| formula | space group | case | method | remark | result | experiment |
|---|---|---|---|---|---|---|
| Ni4In3Sn3 | P2/c | 2 + 2 superlattice | DFT-PBEsol | - | bulk modulus B 105 GPa | - |
| WV4 | I4/m | - | AM05 | - | theoretical band gap 0.0 eV | - |
| CaLaTe2 | P4/mmm | - | DFT-r2SCAN | - | D(E) averaged from about 0.4 eV below to about 0.4 eV above EF 0.421 states/eV per atom | - |
| KNaCu₂Te₂ | P3̄m1 | - | DFT-PBEsol | - | C33 31.81 GPa; C44 13.05 GPa; Poisson's ratio νH in the Hill approximation 0.255; longitudinal sound speed in the polycrystalline material 3.576 km/s; S-wave velocity of the polycrystalline material 2.052 km/s; θD from the mean sound velocity 230.4 K | - |
| Sr₂MgZnN | P4/mmm | - | PET-MAD-S 1.6 (machine-learned potential) | - | bulk modulus B 45 GPa | - |
| MgSiAsP | P4̄ | 2/2 SL | DFT-HSE06 | - | hole effective mass mh* harmonically averaged over directions 0.311 m_e | - |
| AgAuO₂ | P2₁/m | 2/2 SL | r2SCAN+D3(BJ) | - | strong-absorption onset (α = 10 μm⁻¹) 0.700 eV; reflectance R at λ = 589 nm 35.03 %; real part of the complex refractive index at 589 nm 2.876; k (589 nm) 1.638; real part of the complex refractive index at 193 nm 1.648; k (193 nm) 1.367 | - |
| Ag₂CuNiIn₄ | P6̄m2 | 1/1 SL | DFT-PBEsol | - | formation energy per atom 0.1 eV atom⁻¹ | - |
| TaTiCo₆ | P4/nmm | 2/2 SL | MACE-MPA-0 (machine-learned potential) | - | bulk modulus B 194 GPa | - |
| NbSeTe | - | two-dimensional crystal, bilayer, 180° twist, Se on top of Nb | r2SCAN+D3(BJ) | doubtful | work function Φ 5.2 eV | - |
| Ti₂HfTaC₂N₂ | C2/m | 2/2 SL | DFT-r2SCAN | - | formation energy per atom -1.4 eV atom⁻¹ | - |
| FeAuGa₂ | Pmma | - | DFT-PBEsol | - | density ρ 11.16 g cm⁻³; nearest-neighbor distance averaged over all atoms 2.500 angstrom; unit-cell edge length a 6.224 angstrom; lattice constant b 2.784 angstrom; c 6.735 angstrom; average distance d_avg from Fe to the 12 nearest atoms 2.647 angstrom | - |
| AuGaS₂ | I4̄2d | - | AM05 | - | theoretical band gap 0.0 eV | - |
| MoWB4 | R3m | 1 + 1 superlattice | PBEsol+DMFT | - | theoretical band gap 0.0 eV | - |
| TiCoSi | Pnma | - | DFT-r2SCAN | - | unit-cell edge length a 6.095 angstrom; lattice constant b 3.692 angstrom; c 6.820 angstrom; density ρ 5.837 g cm⁻³; nearest-neighbor distance averaged over all atoms 2.379 angstrom; average distance d_avg from Si to the 9 nearest atoms 2.467 angstrom | a = 6.1 Å (powder, Guinier X-ray diffraction, on the paper's own axes) |
| Ti2Ta2C3 | C2/m | - | DFT-PBEsol | - | D(E) averaged from about 0.4 eV below to about 0.4 eV above EF 0.363 states/eV per atom | - |
| CaCuBi | F4̄3m | - | DFT-PBEsol | - | Poisson's ratio νH in the Hill approximation 0.242; longitudinal sound speed in the polycrystalline material 3.708 km/s; S-wave velocity of the polycrystalline material 2.164 km/s; θD from the mean sound velocity 248.7 K | - |
| MnSeS | P3m1 | 1/1 SL | mBEEF | - | net spin moment 1.0 μB/atom | - |
| Ti2C | P-3m1 | - | optB88-vdW | - | D(E) averaged from about 0.4 eV below to about 0.4 eV above EF 0.894 states/eV per atom | - |
| zircon-type ScVO4 | I41/amd | - | M11 | - | theoretical band gap 9.9 eV | optical gap 3.49 eV (77 K, lowest band of the luminescence excitation spectrum) |
| CsKNb₂N₄ | F4̄3m | - | SCAN | - | me* 0.37 m_e | - |
| Fe₃Co₂Ir₂Cu | P4/mmm | 2/2 SL | DFT-PBEsol | - | spin polarization P close to the Fermi level -10.19 %; max. atomic spin moment ms 2.714 μB | - |
| Sr₂Ni₂Cu₂SiGe | P3m1 | 1/1 SL | DFT-HSE06 | doubtful: it includes the strain energy of another functional's geometry | formation energy per atom -0.4 eV atom⁻¹ | - |
| Gd₂VAsO₈ | I4̄m2 | 1/1 SL | DFT-PBEsol | - | formation energy per atom -2.7 eV atom⁻¹ | - |
| NbPt | Pmma | - | revTPSS | - | D(E) averaged from about 0.4 eV below to about 0.4 eV above EF 0.818 states/eV per atom | - |
| CuAgSc₂S₄ | P222₁ | 2/2 SL | DFT-HSE06 | - | theoretical band gap 2.4 eV | - |
| La₂CuAuIn₂Ga₄ | Pmm2 | 1/1 SL | PET-MAD-S 1.6 (machine-learned potential) | - | bulk modulus B 81 GPa | - |
| TiCo₂Cu | P4/mmm | - | DFT (LDA) | - | net spin moment 0.1 μB/atom | - |
| BiInAs2 | R3m | - | DFT-PBEsol | - | D(E) averaged from about 0.4 eV below to about 0.4 eV above EF 0.475 states/eV per atom | - |
| MoPdCoNiGe2 | P4mm | 1 + 1 superlattice | PET-OMat-S (machine-learned potential) | - | V/N 14 Å3/atom | - |
| Mg₂Y₃Zn | P3̄m1 | - | MS1 | - | D(E) averaged from about 0.4 eV below to about 0.4 eV above EF 0.910 states/eV per atom | - |
| GaAlO₃ | R3c | - | DFT-HSE06 | - | formation energy per atom -2.6 eV atom⁻¹ | - |